First-principles data

Compound	Space group	System	Theory	Remark	Result	experimental value
palmierite-type strontium orthovanadate	-	substitutional Ta impurity at the vanadium site, 1/4 substitution	r²SCAN+rVV10	-	computed widest band gap in the vicinity of the Fermi level 4.127 eV; computed HOMO-LUMO gap 4.127 eV	undoped Sr3V2O8 (R-3m): band gap 3.45 eV (powder, 295 K, UV-visible diffuse reflectance)
Cu2InBS4	I-4	P substituting for S, 1 in 20	BEEF-vdW	-	computed widest band gap in the vicinity of the Fermi level 1.155 eV; computed HOMO-LUMO gap 0.000 eV	-
rhombohedral Pb<sub>4</sub>Sn<sub>3</sub>S<sub>7</sub>	R3m	substitutional Bi impurity at the Pb site (site 2 of 4), x_Bi = 6.25%	r2SCAN meta-GGA	doubtful: the cells may differ in a second way, such as a distortion that only some of them made, so their differences needn't come from the stated change	computed widest band gap in the vicinity of the Fermi level 0.432 eV	-
delafossite CuAlO2	R-3m	Zn substituting for Al, 1 in 7	HSE06 hybrid DFT	-	computed widest band gap in the vicinity of the Fermi level 2.643 eV; computed HOMO-LUMO gap 0.000 eV; net spin magnetic moment per cell 1 μB; maximum site-projected spin moment 0.181 μB	-
orthorhombic Ga<sub>3</sub>AlP<sub>2</sub>Sb<sub>2</sub>	Pmm2	-	HSE06 hybrid DFT	-	computed widest band gap in the vicinity of the Fermi level 0.992 eV; computed HOMO-LUMO gap 0.992 eV	-
alpha-strontium uranate	-	substitutional S impurity at the O site (10-fold site), x_S = 2.08%	DFT (PBEsol)	-	computed widest band gap in the vicinity of the Fermi level 1.634 eV; computed HOMO-LUMO gap 1.634 eV	-
RbMgRhCl6	P312	-	DD-PBE0	-	computed widest band gap in the vicinity of the Fermi level 5.410 eV; computed HOMO-LUMO gap 5.410 eV	-
orthorhombic magnesium germanium nitride	Pna2<sub>1</sub>	substitutional Ag impurity at the Mg site, 1/8 substitution	DFT (PBEsol)	-	computed widest band gap in the vicinity of the Fermi level 1.771 eV; computed HOMO-LUMO gap 0.000 eV	MgGeN2 (Pna21): band gap 4.28 eV (film, optical transmittance)
tetragonal FrRb<sub>3</sub>Te<sub>2</sub>	P-4m2	-	DD-PBE0	-	computed widest band gap in the vicinity of the Fermi level 3.327 eV; computed HOMO-LUMO gap 3.327 eV	-
monoclinic Sc<sub>2</sub>In<sub>3</sub>AlN<sub>6</sub>	Cm	neutral Al antisite on the Sc site (site 1 of 2), supercell of 24 atoms	WC	-	computed widest band gap in the vicinity of the Fermi level 1.207 eV; computed HOMO-LUMO gap 1.207 eV	-
antifluorite lithium oxide	-	-	HSE06 hybrid DFT	-	computed widest band gap in the vicinity of the Fermi level 6.660 eV; computed HOMO-LUMO gap 6.660 eV	band gap 8.0 eV (single crystal)
Be2Cl3I	Cm	Cu substituting for Be, 1 in 12	HISS	-	computed widest band gap in the vicinity of the Fermi level 4.533 eV; computed HOMO-LUMO gap 2.214 eV; net spin magnetic moment per cell 1 μB; maximum site-projected spin moment 0.627 μB	-
AgAlS2	P3m1	Na substituting for Ag, 11.1% Na	TASK	-	computed widest band gap in the vicinity of the Fermi level 3.118 eV; computed HOMO-LUMO gap 3.118 eV	undoped AgAlS2 (I-42d): band gap 3.13 eV (single crystal, room-temperature gap)
monoclinic PtAgO<sub>2</sub>	C2/m	-	HSE06 hybrid DFT	-	computed widest band gap in the vicinity of the Fermi level 1.252 eV; computed HOMO-LUMO gap 1.252 eV	-
Ba2BiTaO6	C2/m	V substituting for Bi, 1 in 4	r²SCAN+D3(BJ)	doubtful	computed widest band gap in the vicinity of the Fermi level 0.957 eV	Ba2BiTaO6 (R-3): band gap 3.2 eV (film, 40 nm, optical absorption)
Cd6ZnS7	I-4m2	-	r²SCAN+D3(BJ)-ATM	-	computed widest band gap in the vicinity of the Fermi level 1.648 eV; computed HOMO-LUMO gap 1.648 eV	-